First-principles data

CaZnSn, (001) film, about 8 Å thick (on the ordered crystal's own axes); GGA-PBEsol; lattice constant a: 4.630 Å; unit-cell edge length b: 7.507 Å; average nearest-neighbor distance ⟨dNN⟩: 2.846 Å; geometric thickness (center to center of the outermost atoms): 6.906 Å
SnSi5C6 (#21), boron substituting for carbon (B_C) (next to 4 Si), 1 out of 12; r²SCAN; lattice constant a: 4.477 Å; unit-cell edge length b: 13.57 Å; c-axis lattice parameter: 4.489 Å; average bond length at the dopant site (4 nearest neighbors): 1.973 Å; change in cell volume per atom: 1.999 %
caesium auride oxide (Cs3AuO) (#194); r²SCAN; lattice constant a: 7.862 Å; c-axis lattice parameter: 7.095 Å [expt.: a = 7.83 Å (X-ray diffraction)]
VMoTaO6 (P-421m); r²SCAN; lattice constant a: 4.763 Å; c-axis lattice parameter: 8.604 Å; crystallographic density Dx: 7.212 g/cm3; average nearest-neighbor distance ⟨dNN⟩: 1.936 Å; separation of the closest pair of atoms: 1.887 Å